Computed values

## CuAu-ordered Ga2AsSb (P-4m2), on the lattice of Al2AsSb
HSE results
calculated Eg (direct): 0.369 eV
experimental value: unstrained GaAs0.5Sb0.5 (alloy, F-43m): band gap 0.81 eV

## tetragonal perovskite PbTiO3
HSE results
calculated Eg (direct): 3.957 eV

## rhombohedral ordered AlP0.2As0.8 (R3m), +2% biaxial strain in the (0001) plane
TPSS results
calculated Eg (direct): 1.821 eV

## tetragonal TiO2 (P42/nmc)
WC results
calculated Eg (direct): 2.503 eV
experimental value: TiO2 (anatase, I41/amd): smallest direct gap 3.98 eV (experiment quoted from earlier work)

## orthorhombic ordered Ca0.5Sr0.5TiO3 (Pmm2), +2.25% uniaxial strain along [100]
r2SCANh results
calculated Eg (direct): 3.476 eV

## cubic CaZrO3 (Pm-3m), at 1.5 GPa
GGA-PBEsol results
calculated Eg (direct): 3.575 eV

## tetragonal Na3HI2 (P4/mmm)
HSE06@PBE results
calculated Eg (direct): 4.800 eV

## LiNbO3-type ZnGeO3 (R3c), +2% biaxial strain in the (10-10) plane
GW (G0W0 from PBE) results
calculated Eg (direct): 2.543 eV

## tetragonal PbGeC2 (P-4m2), on the lattice of PbSiC2
HSE06+D3(BJ) results
calculated Eg (direct): 1.810 eV

## wurtzite CdSe (P63mc)
HSEsol results
calculated Eg (direct): 1.357 eV
experimental value: band gap 1.7 eV (300 K)

## orthorhombic W2MoSi6 (C222), +2% biaxial strain in the (001) plane
HSE results
calculated Eg (direct): 0.757 eV

## Li8BaSrB4O12 (Cmmm)
PBE+D3(BJ) results
calculated Eg (direct): 4.071 eV

## rhombohedral ordered Al0.5Ga1.5O3 (R3), +0.8% biaxial strain in the (10-10) plane
HSE06@PBE results
calculated Eg (direct): 5.076 eV
experimental value: Al0.5Ga1.5O3 (alloy, monoclinic beta, C2/m): band gap 5.15 eV (film, XPS energy loss onset)

## trigonal ordered Mg0.5Zn0.5O (P3m1), +1% biaxial strain in the (0001) plane
HSE06@PBE results
calculated Eg (direct): 3.292 eV
experimental value: Mg0.5Zn0.5O (alloy, P63mc): band gap 4.5 eV (film)

## CsCl (Pm-3m), on the lattice of CsBr
r2SCAN+rVV10 results
calculated Eg (direct): 5.476 eV
experimental value: unstrained CsCl (CsCl type, Pm-3m): band gap 8.3 eV (mostly low-temperature values)

## cubic ZrI4 (P-43m), +1% biaxial strain in the (001) plane
rev-vdW-DF2 results
calculated Eg (direct): 2.626 eV